Simulation summary

## BePbF4 in Pnma
HSE06@PBE results
calculated E_g (direct): 6.637 eV

## TaNbO5 in P2_1/m
AM05 results
calculated E_g (direct): 2.104 eV

## ordered Mg0.2Zn0.8S in R3m, external pressure of 8 GPa
BLYP results
calculated E_g (direct): 2.552 eV

## NaCu3O2 in R-3m, cell parameters taken from InCu3O2
GGA-PBEsol results
calculated E_g (direct): 1.446 eV

## CuPt-ordered InAlP2 in R3m, at 2 GPa
MS2 results
calculated E_g (direct): 2.286 eV
observed: In0.5Al0.5P (zincblende random alloy, F-43m): smallest direct gap 2.6 eV (film, low-temperature optical absorption)

## CdI2-type MgI2 in P-3m1
PBE+D3(BJ)+SOC results
calculated E_g (direct): 3.405 eV

## La5LuO9 in P3m1
HSE06@PBE results
calculated E_g (direct): 5.805 eV

## Y3TaO7 in Cmcm
HSE06@PBE results
calculated E_g (direct): 5.471 eV

## Ge2Bi2Te5 in R3m
rev-vdW-DF2 results
calculated E_g (direct): 0.344 eV

## ZnCl2 in R-3m
LDA results
calculated E_g (direct): 4.289 eV

## Cd2Zn3Se4Te in Imm2, biaxially strained by -3% in the (001) plane
HSEsol results
calculated E_g (direct): 1.185 eV

## ordered Hg0.5Zn0.5S in R3m, biaxially strained by -2.4% in the (11-20) plane
HSEsol results
calculated E_g (direct): 1.389 eV